Simulation summary

| compound | space group | case | theory | remark | result | measured |
|---|---|---|---|---|---|---|
| YNiSi | P4/nmm | - | DFT (PBEsol) | - | energy of formation -0.8 eV per atom | - |
| NbRuCu<sub>2</sub> | No. 123 | fixed NbRuIr<sub>2</sub> cell | r2SCAN meta-GGA | - | mean distance to the nearest neighbour 2.744 Å; mean distance from the Cu site to its 12 nearest neighbours 2.750 Å | - |
| GaN | No. 160 | - | PET-OMAD-S (machine-learned potential) | - | volume 11 Å³ per atom | GaN (P63mc): volume = 11.52 Å³/atom (diffraction) |
| Sc<sub>3</sub>CuO<sub>6</sub> | No. 2 | - | DFT (PBEsol) | - | bulk modulus 182 GPa | - |
| GaBP<sub>2</sub> | No. 115 | - | DFT (PBEsol) | - | elastic Debye temperature 618.2 K | - |
| Ca2Zn2OSe2F2 | I4/mmm | - | DFT (PBEsol) | - | elastic constant C33 81.88 GPa; elastic constant C44 29.63 GPa; Poisson's ratio (Hill average) 0.317; longitudinal speed of sound in a polycrystal 4.916 km/s; transverse speed of sound in a polycrystal 2.544 km/s; elastic Debye temperature 338.2 K | - |
| Ag2CdSiSe4 | I-42m | - | DFT (PBEsol) | - | energy of formation -0.3 eV per atom | - |
| ZnS | No. 156 | strained +5.4% in shear between [0001] and [1-100] | evGW0@PBEsol | - | theoretical band gap 3.4 eV | unstrained ZnS (phase not stated): band gap = 3.8 eV (direct) |
| Cs<sub>2</sub>RbMg<sub>3</sub>H<sub>9</sub> | No. 166 | -1% axial strain in the [11-20] direction | HSE06 hybrid DFT | without LO-TO splitting | top optical phonon 1262 cm⁻¹ | - |
| KIn<sub>2</sub>Cu<sub>3</sub>P<sub>2</sub> | No. 166 | - | DFT (PBEsol) | - | energy of formation 0.0 eV per atom | - |
| Sc3GaN4 | I4/mmm | - | HSE12s | - | theoretical smallest direct gap 1.799 eV | - |
| Ge<sub>3</sub>ScGaTe<sub>6</sub> | No. 160 | - | rVV10 | without LO-TO splitting | top optical phonon 223 cm⁻¹ | - |
| La<sub>2</sub>AlSn | No. 38 | - | DFT-LDA | - | density of states within about 0.2 eV of the Fermi level 1.024 states/eV per atom; mean Fermi velocity 2.370 10⁵ m/s | - |
| BaAg<sub>2</sub>Si<sub>2</sub> | No. 139 | fixed BaAg<sub>2</sub>Ge<sub>2</sub> cell | PET-OMAD-S (machine-learned potential) | without LO-TO splitting | top optical phonon 322 cm⁻¹ | - |
| Rb2PdS2 | Immm | - | r2SCAN meta-GGA | - | volume 26 Å³ per atom | - |
| Sn<sub>5</sub>C<sub>4</sub>Ge | No. 8 | - | r2SCAN meta-GGA | - | lowest optical phonon at the zone centre (negative if imaginary) 55.73 cm⁻¹ | - |